DFT results

GGA-PBEsol gives MoSiC2 (P63mc) (+2% uniaxial strain along [0001]) a calculated bandgap of 0.00 eV.
LDA predicts that monoclinic RuCoCu4Al6 (P2/m, No. 10) (remark: doubtful: it includes the strain energy of another functional's geometry) has a ΔH_f of -0.22 eV per atom.
SevenNet-l3i5 (machine-learned potential) gives tetragonal ordered NaMnP0.25As0.75 (P4mm, No. 99) (+1.6% biaxial strain in (100), no Poisson relaxation) an energy relative to the unstrained structure of 1.261 meV per atom and a ⟨σ_∥⟩ (tension positive) of 0.656 GPa.
PBE+D3(BJ) predicts that stannite-type Cu2CdSnSe4 (biaxial ε_∥ = -2.4%, (001) plane) has a frequency of the lowest Γ-point optical mode (negative values denote imaginary frequencies) of 56.02 cm-1.
r2SCAN+D3(BJ) gives cubic SrPbDySbO6 (F-43m, No. 216) a magnetic moment per atom of 0.50 μB per atom.
GGA-PBEsol predicts that vacancy-ordered double perovskite Cs2TeI6 has a calculated minimum direct band gap of 1.519 eV.
GGA-PBEsol predicts that rhombohedral CoZnAsBr (R3m, No. 160) (biaxial ε_∥ = +1.2%, (0001) plane) has a lattice constant a of 3.540 Å, a lattice constant c of 21.94 Å, a theoretical density of 5.841 g/cm3, an average nearest-neighbor distance of 2.317 Å, a shortest Br–neighbor distance in the first coordination shell of 2.378 Å and a longest Br–X distance (X = first-shell neighbor) of 2.598 Å.
PBE+D2 gives CoCl2 (C2/m) (remark: not the ground state; doubtful: it includes the strain energy of another functional's geometry) a ΔH_f of -0.58 eV per atom. Measurements on CoCl2 (hexagonal, R-3m) find a formation enthalpy of -312.5 kJ/mol, or -1.08 eV/atom (298 K).
r2SCAN+D3(BJ) gives α-LiAlO2 (R-3m) (at 3 GPa) a volume per atom of 7.8 Å³ per atom. Experiment gives LiAlO2 (P41212) at ambient pressure a volume of 10.43 Å³/atom (345 K, diffraction).
GGA-PBEsol predicts that hexagonal MnSe (P6_3/mmc, No. 194) (remark: not the ground state) has a magnetic moment per atom of 1.93 μB per atom.
SCAN predicts that trigonal WMo2 (P-3m1, No. 164) (+1% biaxial strain in (0001), no Poisson relaxation) has a density of states within about 0.2 eV of the Fermi energy of 0.504 states/eV per atom, an average v_F of 8.016 10⁵ m/s, an energy relative to the unstrained structure of 6.182 meV per atom and a ⟨σ_∥⟩ (tension positive) of 6.503 GPa.
GGA-PBE gives monoclinic ordered Sc0.5Al0.5N (Cm, No. 8) (uniaxially strained by -3% along [001]) a hole eff. mass (directional harmonic avg.) of 0.887 m0, an energy relative to the unstrained structure of 1.855 meV per atom and a σ_uniaxial (tensile > 0) of -1.334 GPa.
GGA-PBEsol gives orthorhombic PdAuSn8 (C222, No. 21) a longest Sn–X distance (X = first-shell neighbor) of 3.047 Å.
GGA-PBEsol predicts that R8 Si (remark: doubtful) has a modulus of rigidity (Hill average) of 61.20 GPa, a modulus of elasticity (Hill average) of 148.4 GPa, a Poisson's ratio (Hill) of 0.213, an empirically predicted hardness H_V of 9.241 GPa, an aggregate compressional wave velocity V_P of 7.987 km/s and a polycrystalline transverse sound velocity of 4.825 km/s. Experimentally, Si (Fd-3m) has a Young's modulus of 169 GPa (single crystal, bulk crystal), a Poisson's ratio of 0.22 (298 K), a microindentation hardness of 1150 kgf/mm², a longitudinal speed of sound of 9.05 km/s (average value) and a transverse speed of sound of 5.4 km/s. Experimentally, Si (diamond cubic, Fd-3m) has a shear modulus of 63.7 GPa (300 K, square root of c44(c11-c12)/2 from single-crystal constants).
PBE+D3(BJ) gives trigonal ordered Ta0.75Nb0.25S1.75Se0.25 (P3m1, No. 156) a c44 of 19.74 GPa.
MACE-MPA-0 (machine-learned potential) predicts that trigonal ordered CdS0.25Se0.25Te0.5 (P3m1, No. 156) has a ΔH_f of -0.54 eV per atom.
MACE-MPA-0 (machine-learned potential) predicts that rhombohedral K2ReCl3Br3 (R3m, No. 160) has a ΔH_f of -1.28 eV per atom.
r²SCAN gives trigonal CaZn2Sb2 (P-3m1, No. 164) (external pressure of 1 GPa) a dilatation ΔV/V of -1.897 %.
SevenNet-0 (machine-learned potential) predicts that CaTiS3 (P4mm) has a volume per atom of 23.8 Å³ per atom.
rVV10 predicts that monoclinic HfSnSe2Te2 (P2/m, No. 10) has a density of states within about 0.2 eV of the Fermi energy of 0.433 states/eV per atom.
r²SCAN gives tetragonal SrNaInHg (P4/nmm, No. 129) a volume per atom of 29.2 Å³ per atom.
GGA-PBE predicts that PdCo3 (Cmmm) has a density of states within about 0.2 eV of the Fermi energy of 1.162 states/eV per atom, an average v_F of 2.867 10⁵ m/s, a spin polarization near the Fermi level of -75.50 % and a highest spin moment of any atom of 1.792 μ_B.
GGA-PBEsol gives monoclinic ordered ZnS0.5Te0.5 (Cm, No. 8) a ΔH_f of -0.54 eV per atom.
GGA-PBE gives rhombohedral Sc3Ga3WO12 (R3, No. 146) (lattice fixed to that of In3Ga3WO12) (remark: doubtful) a conduction-band effective mass of 3.99 m0.
LAK predicts that In3Al3N4As2 (P3m1) (+1.5% biaxial strain in the (0001) plane) has a density of states within about 0.4 eV of the Fermi energy of 0.040 states/eV per atom.
GGA-PBEsol predicts that trigonal AgCuAl2 (P-3m1, No. 164) has a volume per atom of 16.6 Å³ per atom.
LDA gives a freestanding sheet of SnO (+3% uniaxial strain along the shortest lattice vector, other dimensions fixed) a calculated bandgap of 2.78 eV.
GGA-PBEsol gives monoclinic Fe3CoMn3 (Cm, No. 8) (biaxial ε_∥ = -1%, (100) plane) (remark: doubtful) a lattice constant a of 7.726 Å, a cell length b of 3.401 Å, a lattice constant c of 5.340 Å, a theoretical density of 9.341 g/cm3, an average nearest-neighbor distance of 2.381 Å and a shortest Mn–neighbor distance in the first coordination shell of 2.372 Å.
PET-OMat-S (machine-learned potential) predicts that trigonal ordered Cd0.5Zn0.5S (P3m1, No. 156) (uniaxially strained by -1.2% along [1-100]) has a volume per atom of 23.0 Å³ per atom.
GGA-PBE predicts that orthorhombic Mn2FeCo3Ni6 (Pmm2, No. 25) (+1.6% biaxial strain in (001), no Poisson relaxation) has an average nearest-neighbor distance of 2.520 Å, a shortest Mn–neighbor distance in the first coordination shell of 2.518 Å and a longest Mn–X distance (X = first-shell neighbor) of 2.566 Å.
GGA-PBEsol gives rhombohedral MgSnCSe (R3m, No. 160) (uniaxially strained by -2.4% along [11-20]) a frequency of the lowest Γ-point optical mode (negative values denote imaginary frequencies) of 88.33 cm-1.
GGA-PBE predicts that trigonal Cu2InScO4 (P-31m, No. 162) (uniaxially strained by +1.5% along [0001]) has a volume per atom of 13.8 Å³ per atom.